First-principles data

When rhombohedral RuCu (space group R-3m) is calculated with PBE, the density of states within about 0.4 eV of the Fermi level is 1.075 states/eV per atom.
We ran r²SCAN on a Cu substitutional on Mg in double perovskite Ba2MgWO6 (site fraction 1/4) and found that its lattice constant a is 8.114 Å, its mean distance from the doped site to its 6 nearest neighbours is 2.124 Å and its change in volume per atom is -0.002 %.
When orthorhombic SnGe2N4 (space group Imma) is calculated with LDA, the calculated widest gap near the Fermi level is 0.593 eV and the calculated gap between filled and empty levels is 0.593 eV.
When γ-LiFeO2 (space group I41/amd) is calculated with PBE (remark: not the ground state), the density of states within about 0.2 eV of the Fermi level is 0.638 states/eV per atom, the spin polarisation near the Fermi level is -29.20 % and the largest spin moment on one atom is 3.071 μB. Experimentally, it has an ordered moment of 4.5 μB (tetragonal, for Fe, 77 K).
We ran vdW-DF-C09 on the (11-20) surface of wurtzite GaAs (space group P63mc) (8.0 Å film) and found that its ionization potential is 5.18 eV. Measurements on GaAs (F-43m) find an ionisation energy of 5.56 eV.
We ran LDA on a Cu substitutional on Ni in orthorhombic CoNiGeSi (space group Pmm2) (25% Cu substitution) (remark: doubtful: the average over energy may be far from the value at the Fermi level itself, and can even change the other way) and found that its density of states within about 0.4 eV of the Fermi level is 0.493 states/eV per atom.
When a Cu substitutional on Ni in orthorhombic FeIr2Ni4Ge (space group Pmmm) ((100) biaxial strain ε_∥ = -0.5% (ordered-cell indexing), 6.25% Cu) is calculated with PBE, the lattice constant a is 3.743 Å, the lattice constant b is 5.112 Å, the lattice constant c is 5.165 Å, the mean distance from the doped site to its 12 nearest neighbours is 2.614 Å and the change in volume per atom is 0.157 %.
We ran PBEsol on the (100) surface of TiNiGeV (space group Pmn21) (4.2 Å film) and found that its density of states within about 0.2 eV of the Fermi level is 1.198 states/eV per atom.
When the (001) surface plane of B1 RbCl (t_film = 16.4 Å) is calculated with HSE06, the electron affinity is 0.93 eV. In the lab, RbCl (Fm-3m) shows an electron affinity of 0.5 eV (film, photoelectric yield with synchrotron radiation).
When the (110) surface plane of tetragonal YInN2 (space group P4/mmm) (t_film = 7.2 Å) is calculated with PBE, the work function is 3.74 eV.
We ran PBE on the (100) surface plane of tetragonal GaSb (space group I-4m2) (t_film = 13.9 Å) and found that its density of states within about 0.2 eV of the Fermi level is 0.445 states/eV per atom.
We ran r²SCAN on an Al substitutional on Sn in rhombohedral Th2Sn3Bi3 (space group R-3m) (site fraction 1/12) and found that its density of states within about 0.4 eV of the Fermi level is 0.547 states/eV per atom.
We ran PBEsol on tetragonal AlBN2 (space group P-4m2) and found that its density is 3.389 g/cm³, its mean distance to the nearest neighbour is 1.693 Å, its mean distance from B to its 4 nearest neighbours is 1.643 Å and its mean distance from Al to its 4 nearest neighbours is 1.842 Å.
When a two-dimensional (2D) nanosheet of rhombohedral Bi2S3 (space group R-3m) (3-layer) is calculated with PET-OMat-S+D3(BJ) (machine-learned potential), the cleavage energy is 0.33 J/m2.
When the neutral N vacancy in alpha-TiNI (pure-element reservoirs, 24-atom supercell) is calculated with vdW-DF-C09 (remark: doubtful: it includes the strain energy of another functional's geometry), the formation energy is 3.06 eV.
We ran PBEsol on YZrCo6B4 (space group P6/mmm) and found that its density of states within about 0.4 eV of the Fermi level is 0.549 states/eV per atom.
We ran rev-vdW-DF2 on orthorhombic CGeSi4 (space group Imm2) and found that its calculated band gap is 0.00 eV.
We ran PBE+D3(BJ) on a two-dimensional (2D) nanosheet of trigonal PtAsBr (space group P3m1) (1L) (remark: doubtful) and found that its electron affinity is 4.24 eV.
When Zn6Se2STe3 (space group P31m) is calculated with PBE0, the calculated band gap is 2.16 eV.
When cubic CsK3Br4 (space group Im-3m) is calculated with PBE, the formation energy is -1.76 eV/atom.
We ran PBE+D3(BJ) on a neutral I-on-Br antisite in Sn2BrI3 (space group P3m1) (24-atom cell) and found that its mean outward shift of the defect site's first shell of neighbours is 0.068 Å and its largest shift of a host atom is 0.111 Å.
When a neutral Sb-on-P antisite in In3GaPSb3 (space group Pmm2) (32-atom cell, from the pure elements) is calculated with PET-MAD-S 1.6 (machine-learned potential), the formation energy is -0.03 eV.
When Ta2TiVC4 (space group C2/m) is calculated with PET-OMAD-S (machine-learned potential), the volume is 10.1 Å³/atom.
When YCl3 (space group C2/m) is calculated with LAK, the hole mass (harmonic mean over directions) is 1.499 m_e.